Compound & Space group & Case & Method & Remark & Result & measured \\
\hline
tetragonal Sr3HfSn2O9 & P4/mmm & - & PBEsol & - & energy of formation -2.70 eV per atom & - \\
layered Li2MnO3 & C2/m & -0.8% uniaxial strain along [010] & LDA & doubtful & mean electron mass 3.17 electron masses & - \\
cubic Ni6CuO8 & Fm-3m & - & PBE+U & - & energy of formation -1.13 eV per atom & - \\
monoclinic WGeSi & Pm & -2% biaxial strain in the (001) plane & PET-OMAD-S (machine-learned potential) & - & volume 13.7 Å³ per atom & - \\
rhombohedral ordered In0.2Ga0.8As & R3m & - & PET-OMat-S (machine-learned potential) & - & energy of formation -0.29 eV per atom & - \\
trigonal MgGe2SnO5 & P3m1 & - & r2SCAN+rVV10 & - & volume 14.8 Å³ per atom & - \\
rock-salt LiCl & - & -1% biaxial strain in the (110) plane & LDA & - & energy relative to the unstrained cell 0.845 meV/atom; mean in-plane stress, positive in tension -0.902 GPa & - \\
rhombohedral LiRhF6 & R-3 & - & MACE-MPA-0 (machine-learned potential) & - & volume 13.6 Å³ per atom & volume = 12.33 Å³/atom (diffraction) \\
rhombohedral ordered PbS0.25Se0.25Te0.5 & R3m & +3% biaxial strain in the (0001) plane, other dimensions held & rVV10 & - & mean electron mass 0.13 electron masses & - \\
cubic CsRbGeI6 & F-43m & - & PET-OMat-S (machine-learned potential) & - & bulk modulus 11 GPa & - \\
trigonal TiSnSe4 & P-3m1 & - & PBE & - & density of states within about 0.2 eV of the Fermi level 0.203 states/eV per atom & - \\
CdI2-type HfS2 & - & - & LDA & - & volume 20.7 Å³ per atom & - \\
trigonal ordered Hf1.5Zr1.5Al3C5 & P3m1 & at 10 GPa & vdW-DF2 & - & density of states within about 0.4 eV of the Fermi level 0.087 states/eV per atom & - \\
hexagonal ordered Ta0.5Nb0.5Co3 & P-6m2 & -1.2% uniaxial strain along [0001] & r²SCAN & - & density of states within about 0.2 eV of the Fermi level 0.844 states/eV per atom; energy relative to the unstrained cell 2.271 meV/atom; uniaxial stress, positive in tension -4.969 GPa & - \\
rhombohedral La2PbTiO6 & R-3 & - & r2SCANh & - & calculated band gap 3.20 eV & - \\
tetragonal TiAlC2 & P4/mmm & - & PBE & without LO-TO splitting & top optical phonon 584 cm⁻¹ & - \\